First-principles data

HSE06+D3(BJ) predicts that zirconium disulfide in R$\bar{3}$m has a computed E$_{gap}$ of 1.2 eV. In experiments on ZrS2 (phase not stated), the band gap is 1.68 eV (single crystal, 298 K, indirect, E perpendicular to c, optical transmission). HSEsol gives Ga$_{3}$AlP$_{4}$ in R3m (-1.6% axial strain in the [0001] direction) a computed E$_{gap}$ of 2.0 eV. GGA-PBEsol predicts that NbV$_{2}$SiC$_{4}$ in P3m1 has a computed E$_{gap}$ of 0.0 eV. HISS predicts that SrAgZn$_{2}$Al in Imm2 has a computed E$_{gap}$ of 0.0 eV. HSE12s predicts that wurtzite magnesium telluride (+1.5% (0001) biaxial strain, out-of-plane dimension fixed) has a computed E$_{gap}$ of 3.1 eV. In the lab, unstrained MgTe (β, wurtzite, P63mc) shows a band gap of 3.49 eV (direct). HSE predicts that B$_{3}$P$_{2}$Sb in Imm2 (+2.4% axial strain in the [100] direction) has a computed E$_{gap}$ of 1.2 eV. r²SCAN gives Na$_{2}$HgTe$_{2}$ in I4/mmm a computed E$_{gap}$ of 1.2 eV. r2SCAN+SOC predicts that BaMgSn$_{2}$Te$_{4}$ in P2/m (remark: doubtful: the gap is so narrow that the bands may be crossed or inverted) has a computed E$_{gap}$ of 0.1 eV. r2SCAN+rVV10 gives AgCuBi in F$\bar{4}$3m a computed E$_{gap}$ of 0.0 eV. HSE06+D3(BJ) predicts that HfZr$_{2}$S$_{2}$Se$_{4}$ in P3m1 (at 1.5 GPa) has a computed E$_{gap}$ of 0.7 eV. B3PW91 predicts that KNaPb$_{2}$Br$_{6}$ in R3 has a computed E$_{gap}$ of 3.9 eV. RS-DDH predicts that argon in Pm$\bar{3}$n (at 6 GPa) has a computed E$_{gap}$ of 13.3 eV. As measured, Ar (solid) at ambient pressure has a band gap of 14.2 eV (between occupied and unoccupied single-particle bands). BLYP gives Cd$_{2}$CoSn in P6$_{3}$/mmc a computed E$_{gap}$ of 0.0 eV. r²SCAN gives CdSiN$_{2}$ in I$\bar{4}$m2 a computed E$_{gap}$ of 0.0 eV. r2SCAN-L predicts that SnSiC3 in R-3m (on the lattice of GeSiC3) has a computed E$_{gap}$ of 0.0 eV. GAM predicts that TiAs2O6F2 in P-3m1 (on the lattice of HfAs2O6F2) has a computed E$_{gap}$ of 2.2 eV. SCAN gives TiRhPtAl in I$\bar{4}$m2 a computed E$_{gap}$ of 0.0 eV. DD-RSH-CAM predicts that 1T-hafnium disulfide has a computed E$_{gap}$ of 1.9 eV. Experimentally, it has a band gap of 2.0 eV (indirect). GGA-PBEsol predicts that LaRhP in P6$_{3}$/mmc has a computed E$_{gap}$ of 0.0 eV. When LaRhP (phase not stated) is measured, the band gap is 0 eV (a metal, no gap). r²SCAN predicts that In$_{3}$GaAlSb$_{5}$ in R3m has a computed E$_{gap}$ of 0.0 eV. HSE predicts that double perovskite barium lutetium tantalate has a computed E$_{gap}$ of 5.1 eV. HSE predicts that MnPtBr$_{6}$ in R$\bar{3}$ has a computed E$_{gap}$ of 2.1 eV. optB88-vdW gives PdP$_{2}$O$_{6}$ in Pmna (+1.5% axial strain in the [100] direction) a computed E$_{gap}$ of 1.8 eV. GGA-PBEsol gives CsRbCd2P2 in P4mm (+1.6% biaxial strain in the (001) plane, other dimensions held) a computed E$_{gap}$ of 0.4 eV. evGW0@PBEsol predicts that SbInF$_{6}$ in R$\bar{3}$ has a computed E$_{gap}$ of 5.6 eV. optB88-vdW gives TiTa$_{2}$Nb$_{3}$N$_{6}$ in P3m1 a computed E$_{gap}$ of 0.0 eV. GW (G0W0 from PBE) gives SrGe$_{2}$S$_{3}$ in P$\bar{3}$m1 a computed E$_{gap}$ of 1.4 eV. PBEsol+D3 gives MgZnSi2Sb3P in P1 a computed E$_{gap}$ of 0.7 eV. r2SCAN50 gives Cs$_{2}$ZnPbCl$_{6}$ in Fm$\bar{3}$m a computed E$_{gap}$ of 6.2 eV. HSE gives MoNi$_{2}$ in Immm (in the MoPt$_{2}$ lattice) a computed E$_{gap}$ of 0.0 eV. DSH predicts that SrCd$_{2}$P$_{2}$ in P$\bar{3}$m1 has a computed E$_{gap}$ of 1.4 eV. Measurements on SrCd2P2 (P-3m1) find a band gap of 1.29 eV (a direct gap, at 298 K, by photoluminescence, on a powder). HSE predicts that ZnAlSbS in R3m has a computed E$_{gap}$ of 0.6 eV.